Computed values

- Bi₂SeTe₂, 2D form: PBE ionization energy 5.5 eV
- SbNbF8 [C2/m]: PBE+D3(BJ) (remark: doubtful: the gap is so narrow that the bands may be crossed or inverted) calculated smallest direct gap 0.693 eV
- LaFeO₃ (lanthanum ferrite) [Pm3̄m], P = 20 GPa: PBEsol lattice constant a 3.702 Å, density 7.948 g/cm³, mean distance to the nearest neighbour 2.004 Å, mean distance from the La site to its 12 nearest neighbours 2.617 Å; vs lab value: LaFeO3 (orthorhombic, Pnma) at ambient pressure: density 6.63 g/cm³
- ScGe [Fm-3m]: LDA calculated band gap 0.0 eV
- CuBiS₂ [P3m1]: PBEsol (remark: doubtful) mean Fermi velocity 3.911 10⁵ m/s
- CuNbO₃ [R3c]: PBE formation energy -1.9 eV/atom
- MnTe (manganese telluride) [P6₃/mmc], (112̄0) in-plane biaxial strain of +1%: r2SCAN net magnetic moment 0.0 μB/atom
- ordered Si₀.₅Ge₀.₅ [P3̄m1], under uniaxial strain of -3% in the [0001] direction: Tersoff (force field) (remark: without LO-TO splitting) highest zone-center phonon frequency 530 cm-1; vs lab value: Si0.5Ge0.5 (diamond-type random alloy, Fd-3m): highest zone-centre phonon 490 cm⁻¹ (film, 300 K, Raman scattering)